{"formula": "CdIn₁₆Ge₇Te₃₂", "sg": "I4̄", "xc": "HSEsol", "mean atomic volume [Å^3/atom]": 35}
{"formula": "Ta₃Ga₂N", "sg": "P4₁32", "xc": "r2SCAN", "density [g cm⁻³]": 13.60, "signed distance to the hull of all other phases (positive above) [meV atom⁻¹]": 52, "E_coh per atom [eV per atom]": 6.34, "density of states at the Fermi energy [per eV per atom]": 0.26}
{"formula": "K₆MnTe₄", "sg": "P6₃mc", "case": "(101̄0) surface", "xc": "r2SCAN+rVV10", "surface energy σ [J/m²]": 0.3}
{"formula": "GdCo₂Ni₂B", "sg": "Cmmm", "case": "(0 0 1) surface", "xc": "r2SCAN", "surface energy σ [J/m²]": 2.1}
{"formula": "VFe₁₄Ge", "sg": "Pm3̄m", "xc": "r2SCAN", "largest atomic magnetic moment [Bohr magnetons]": 2.73, "spontaneous magnetization [T]": 2.04, "absolute spin polarisation at the Fermi level [%]": 29}
{"formula": "AgBi", "sg": "Pmma", "xc": "r2SCAN+rVV10", "magnetization M [μ_B/atom]": 0.0}
{"formula": "HfVIr", "sg": "Imma", "case": "(1 0 0) surface", "xc": "r2SCAN", "surface energy σ [J/m²]": 2.8}
{"formula": "CdIn4As4Se", "sg": "R3m", "case": "interstitial Be", "xc": "the study of a defect (r2SCAN+rVV10, against HSE06's band edges)", "defect formation enthalpy at mid-gap EF under the growth conditions most favourable to the defect [eV]": 1.23, "interstitial formation energy at mid-gap (elemental reference) [eV]": 0.79}
{"formula": "HoFe2Ge2", "sg": "I4/mmm", "case": "neutral Fe vacancy", "xc": "r2SCAN", "remark": "4f moments left out", "vacancy-induced change in total magnetic moment [Bohr magnetons]": -2.36}
{"formula": "Sr₃Ta₄O₁₂", "sg": "Im3̄", "xc": "r2SCAN", "mean atomic volume [Å^3/atom]": 13}
{"formula": "La₄GaI₅", "sg": "C2/m", "xc": "r2SCAN+rVV10", "magnetization M [μ_B/atom]": 0.0}
{"formula": "AgCuHgGeS₄", "sg": "I4̄", "xc": "a search for surface states (r2SCAN)", "remark": "may differ on a face or cut of like energy; a narrow gap among heavy atoms, without spin-orbit coupling", "calculated surface Eg with a semi-local functional [eV]": 0.28}
{"formula": "Ti₂MoCu", "sg": "Fm3̄m", "xc": "r2SCAN", "ΔEf [eV per atom]": -0.1}
{"formula": "Cu₂ZnSnSe₂S₂", "sg": "Fmm2", "xc": "HSE06 with spin-orbit coupling where it matters, averaged at 300 K, over all directions", "direction-averaged hole mass from HSE06 [m_e]": 0.54}
{"formula": "Th₃Pd₄", "sg": "R3̄", "case": "(43̄1̄1) surface", "xc": "r2SCAN+rVV10", "E_vac − EF [eV]": 3.5}
{"formula": "CaPt3O6", "sg": "Cmmm", "case": "(021) surface", "xc": "r2SCAN+rVV10", "surface energy σ [J/m²]": 1.4}
{"formula": "tantalum nickel sulfide", "sg": "Cmcm", "xc": "r2SCAN+rVV10", "degree of elongation of the equilibrium particle shape": 1.39, "flatness of the Wulff construction": 3.97, "relative area of the most exposed facet family in the Wulff construction [%]": 64, "area-weighted mean surface energy from the Wulff construction [J/m²]": 0.37, "formation energy at a particle size of 5 nm [eV per atom]": -0.981, "degree of sphericity of the equilibrium crystal habit": 0.64}
{"formula": "CaMgGe", "sg": "Pnma", "case": "(101) surface", "xc": "r2SCAN", "remark": "on (101), with the saddle 0.16 eV below the gas", "energy barrier for dissociating gaseous NH₃ on the surface (r²SCAN) [eV]": 0.00}
{"formula": "Ta₃MnPt₁₂", "sg": "Im3̄m", "xc": "r2SCAN", "remark": "the magnetic order is undecided", "largest atomic magnetic moment [Bohr magnetons]": 4.33, "spontaneous magnetization [T]": 0.24, "absolute spin polarisation at the Fermi level [%]": 8, "E(lowest non-FM order) − E(FM) [meV per magnetic atom]": 0.0}
{"formula": "Zn₈ZrTi₇N₁₆", "sg": "P1", "xc": "r2SCANh", "calculated E_gap [eV]": 3.4}
{"formula": "magnesium phosphide", "sg": "P3̄m1", "xc": "r2SCAN+rVV10", "mean atomic volume [Å^3/atom]": 19, "experiment": "Mg3P2 (Pn-3m): volume = 20.75 Å³/atom (diffraction)"}
{"formula": "Mo5C2", "sg": "C2/c", "case": "(001) surface", "xc": "r2SCAN", "surface energy σ [J/m²]": 2.6}
{"formula": "Cd₂TeSe", "sg": "P4̄m2", "case": "Cu_{Cd}", "xc": "the study of a defect (r2SCAN+rVV10, along one configuration coordinate)", "FWHM of the defect emission band at 300 K [eV]": 0.21}
{"formula": "BaPd₂SnSb", "sg": "P2₁/m", "case": "(0 1 1) surface", "xc": "r2SCAN", "E_vac − EF [eV]": 2.6}